DFT results

PET-OMat-S (machine-learned potential) predicts that orthorhombic HfMo2N (Cmmm) has an E_form of -0.50 eV/atom.

DFT (r2SCAN) gives tetragonal KS4Se4 (I-4) an E_form of -0.13 eV/atom.

PBEsol+D3(BJ) gives tetragonal CSi7 (P-4m2) (pressure: 10 GPa) a N(E) within ~0.2 eV of EF of 0.067 states/eV per atom.

PET-OMat-S (machine-learned potential) predicts that orthorhombic ordered Sn0.125Ge0.25Si0.625 (Pmm2) (-3.6% isotropic strain within the (100) plane) has a strain energy per atom of 29.81 meV atom⁻¹ and an average in-plane stress (σxx + σyy)/2 (tensile > 0) of -5.837 GPa.

rVV10 gives rhombohedral Br6Li2Re (R-3) (remark: not the ground state; doubtful) a conduction-band effective mass of 1.74 m_0.

HISS predicts that trigonal CV2 (P-3m1) (uniaxially strained by -1.2% along [11-20]) (remark: without LO-TO splitting) has a highest Γ-point phonon frequency of 732 cm-1.

DFT (PBEsol) gives cubic AuCu4Hf (F-43m) (pressure: 2 GPa) a V/N of 13.3 Å3/atom.

BLYP gives wurtzite AlN (shear strain of +1.5% between the [0001] and [1-100] directions) a theoretical smallest direct gap of 4.558 eV. Measurements on unstrained AlN (wurtzite, P63mc) find a band gap of 6.23 eV.

HSEsol predicts that tetragonal Ba2FO3Y (P4/nmm) has a theoretical Eg of 4.87 eV.

mBEEF predicts that CaWO4 (I41/a) has a V/N of 13.6 Å3/atom. Experiment gives CaWO4 (I41/a) a volume of 13.04 Å³/atom (298 K, diffraction).

PET-OMAD-S (machine-learned potential) predicts that hexagonal AsC2InTi4 (P-6m2) (remark: without LO-TO splitting) has a highest Γ-point phonon frequency of 624 cm-1.

rVV10 predicts that monoclinic P2SSe2 (C2/m) has a V/N of 22.8 Å3/atom.

DFT (PBEsol) predicts that orthorhombic ordered Sc0.5In0.5N (Pmmn) has a shear sound speed (polycrystalline) of 4.172 km/s and a ΘD (elastic) of 604.5 K.

DFT (r2SCAN) predicts that orthorhombic ordered Cd0.5Zn0.5S0.75Se0.25 (Cmm2) (uniaxially strained by +1.2% along [010]) has a V/N of 23.2 Å3/atom.

DFT (PBEsol) predicts that tetragonal Al2GaZr (I4/mmm) (pressure: 15 GPa) (remark: without LO-TO splitting) has a highest Γ-point phonon frequency of 363 cm-1.

DFT (r2SCAN) predicts that orthorhombic CuIn3La4 (Pmm2) (uniaxially strained by -1% along [010]) has a V/N of 31.0 Å3/atom.

rMS-RPBEl gives orthorhombic Al3Cu5 (Cmmm) a N(E) within ~0.2 eV of EF of 0.183 states/eV per atom.

DFT (r2SCAN) predicts that SrPdAuSi2 (I-4m2) (+2.4% uniaxial strain along [110]) has a V/N of 19.3 Å3/atom.

DFT (PBEsol) predicts that hexagonal Al2PdPtZr2 (P-6m2) has an electrical resistivity at 300 K of 41.2 μΩ-cm.

hybrid DFT (HSE06) predicts that monoclinic ordered LiAl0.5Ga0.5I4 (C2) (uniaxially strained by +1.5% along [001]) has a theoretical smallest direct gap of 3.817 eV.

r²SCAN+D3(BJ)-ATM predicts that monoclinic Rb3Sc3Se2Te4 (C2/m) has an E_form of -1.61 eV/atom.

DFT (PBEsol) gives tetragonal CHfN3V3 (I4mm) (remark: without LO-TO splitting) a highest Γ-point phonon frequency of 716 cm-1.

DFT (PBEsol) gives orthorhombic AlLaZn (Imm2) (-2% isotropic strain within the (001) plane) (remark: without LO-TO splitting) a highest Γ-point phonon frequency of 283 cm-1.

PET-OMAD-S (machine-learned potential) gives tetragonal Hf3N4Nb (I4/mmm) a min. optical phonon freq. at Γ (imag. as negative) of -44.75 cm-1.

r²SCAN+rVV10 predicts that monoclinic SeTeZr (C2/m) has an average distance from the Zr site to its 6 nearest neighbors of 2.799 Å.

hybrid DFT (HSE06) gives monoclinic Cl2F2Mn (P2/c) (pressure: 4.5 GPa) a theoretical Eg of 1.83 eV.

BEEF-vdW gives hexagonal Mo2NbPtS8 (P-6m2) a V/N of 20.3 Å3/atom.

hybrid DFT (HSE06) gives trigonal Mg2O4Si (P-3m1) (+1% isotropic strain within the (0001) plane) a theoretical Eg of 6.57 eV. Experiment gives unstrained Mg2O4Si (forsterite, olivine, Pnma) a band gap of 8.8 eV (approximate).

SevenNet-l3i5 (machine-learned potential) predicts that cubic GaIrSrTi (F-43m) has a min. optical phonon freq. at Γ (imag. as negative) of 103.3 cm-1.

DFT (r2SCAN) predicts that Ga3PAsSb (P3m1) has a V/N of 23.9 Å3/atom.

DFT-LDA gives Zr2S2SeTe (P3m1) (+1.5% biaxial strain in the (0001) plane) a theoretical Eg of 0.00 eV.

DFT (PBEsol) gives monoclinic CdOSZn (Cc) an E_form of -0.95 eV/atom.